Simulation summary

Hf2Pt3Au in P4mm by r2SCAN -> G-modulus 75.1 GPa, Young modulus 200 GPa, Poisson's ratio σ 0.33, ρ 18.1 g/cm3, bulk modulus 200 GPa, universal anisotropy index A^U 0.89
B in Pnnm by r2SCAN -> G-modulus 247 GPa, Young modulus 544 GPa, Poisson's ratio σ 0.10, ρ 2.57 g/cm3, bulk modulus 225 GPa, universal anisotropy index A^U 0.07 [experiment: density = 2.52 g/cm³ (γ (orthorhombic)), bulk modulus = 237 GPa (gamma-orthorhombic (B28), powder, in situ X-ray diffraction in diamond anvil cell); B (phase not stated): shear modulus = 201 GPa (ceramic, ultrasonic velocity), Young's modulus = 393 GPa (fibre, typical value), Poisson's ratio = 0.2]